DFT results

Ca2SnSe2S2 in Pbam
functional: HISS
mean atomic volume: 24.3 Å^3/atom

Ta5VSe4 in Cmmm
functional: DFT-LDA
remark: doubtful: it includes the strain energy of another functional's geometry
heat of formation: -0.52 eV atom⁻¹

NbNi2 in Immm
functional: PET-OMat-S (machine-learned potential)
G_VRH: 59.35 GPa
E_VRH: 161.0 GPa
isotropic Poisson ratio (VRH): 0.356
longitudinal sound velocity vl (polycrystalline): 5.479 km s⁻¹
polycrystalline transverse sound velocity: 2.591 km s⁻¹
Debye temperature from elastic constants: 367.6 K

ZrMoN in P4/nmm, at 16 GPa
functional: DFT (PBEsol)
remark: without LO-TO splitting
highest phonon wavenumber at q = 0 (without LO–TO splitting): 619 cm⁻¹

Ni2AgSn2 in P3m1
functional: DFT (r2SCAN)
heat of formation: -0.10 eV atom⁻¹

zabuyelite (Li2CO3) in C2/c
functional: r2SCAN+rVV10
mean atomic volume: 9.5 Å^3/atom
observed: volume 9.74 Å³/atom (diffraction)

PtAl7 in P-1
functional: DFT (r2SCAN)
mean atomic volume: 15.4 Å^3/atom

PbGeO4 in I4_1md
functional: DFT (PBEsol)
remark: without LO-TO splitting
highest phonon wavenumber at q = 0 (without LO–TO splitting): 729 cm⁻¹